Task: estimate the r2SCAN+D3(BJ)-ATM result for R-niobia.
Answer: lowest ω_opt(Γ) (< 0 if imaginary) 124.5 cm^-1, mean electronic dielectric constant ε∞ 4.735 and n_avg (long-wavelength limit, mean over directions) 2.176
In the lab, Nb2O5 (B, C2/c) shows a refractive index of 2.64 (at 632.8 nm).

Q: What does HLE16 give for alpha-cadmium diphosphide (uniaxial [010] strain of -1%)?
A: The mean electronic dielectric constant ε∞ is 7.162 and the n_avg (long-wavelength limit, mean over directions) is 2.676.
Measurements on unstrained CdP2 (P43212) find a refractive index of 3.281 (single crystal, at 632.8 nm, along c, 293 K). Measurements on unstrained CdP2 (tetragonal) find an electronic permittivity of 8.1 (single crystal, in the basal plane, 300 K, infrared reflectivity oscillator fit).

Task: estimate the HSE result for orthorhombic BaSr₂CaO₄ (barium strontium calcium oxide) (Cmmm).
Answer: volume per atom 17.2 Å³ per atom

Q: What does GGA-PBEsol give for tetragonal intermetallic ScTaGa (P4/nmm) (remark: without LO-TO splitting)?
A: The highest phonon wavenumber at q = 0 (without LO–TO splitting) is 234 cm^-1.

Q: What does LDA+U give for tetragonal KNa₂VO₈ (potassium sodium vanadium oxide) (I-42m)?
A: The volume per atom is 11.8 Å³ per atom.

Task: estimate the GGA-PBEsol result for tetragonal intermetallic Fe₃GaAl₂ (P4/mmm).
Answer: lowest ω_opt(Γ) (< 0 if imaginary) 159.2 cm^-1

Task: estimate the r²SCAN result for GaAl2BSb4 (Amm2) (remark: without LO-TO splitting).
Answer: highest phonon wavenumber at q = 0 (without LO–TO splitting) 478 cm^-1

Task: estimate the r²SCAN result for SrMgPd2Ga (I-4m2) (remark: doubtful: the k-mesh, or the interpolation on it, may be too coarse).
Answer: a-axis length 4.258 Å and lattice constant c 11.51 Å

Task: estimate the r²SCAN result for tetragonal intermetallic ZrMoRu (I4mm).
Answer: mass per unit volume 9.459 g/cm3, ⟨dNN⟩ 2.755 Å, a-axis length 3.220 Å, lattice constant c 9.761 Å and average Mo-site bond length (13 nearest neighbors) 2.950 Å

Task: estimate the r²SCAN result for orthorhombic BeHgZnS₃ (beryllium mercury zinc sulfide) (Imm2) (-1.5% isotropic strain within the (100) plane).
Answer: calculated band gap 1.70 eV

Task: estimate the HSE result for Na2Li4PSb (Pmm2) (remark: without LO-TO splitting).
Answer: highest phonon wavenumber at q = 0 (without LO–TO splitting) 461 cm^-1

Q: What does r²SCAN give for tetragonal intermetallic CoRh₂Ni (I-4m2) (in the CoRh₂Pt lattice)?
A: The density of states N(E) averaged over approximately EF ± 0.2 eV is 0.851 states/eV per atom, the mean Fermi speed is 2.888 10⁵ m/s, the DOS spin polarization near EF is -60.48 % and the largest single-site spin moment (m_max) is 2.293 Bohr magnetons.

Q: What does r²SCAN give for trigonal In₃Na₃S₅Se (P31m) (under an applied pressure of 1 GPa) (remark: without LO-TO splitting)?
A: The highest phonon wavenumber at q = 0 (without LO–TO splitting) is 287 cm^-1.

Task: estimate the GGA-PBEsol result for tetragonal BiCs₂Mg₂Sb (P4mm).
Answer: average electron effective mass 0.28 mₑ

Q: What does MACE-MPA-0 (machine-learned potential) give for rhombohedral Hg₄SSe₃ (R3m)?
A: The formation enthalpy is -0.19 eV atom⁻¹.

Q: What does PET-MAD-S 1.6 (machine-learned potential) give for orthorhombic intermetallic Cu₃Al₅ (Cmm2)?
A: The formation enthalpy is -0.09 eV atom⁻¹.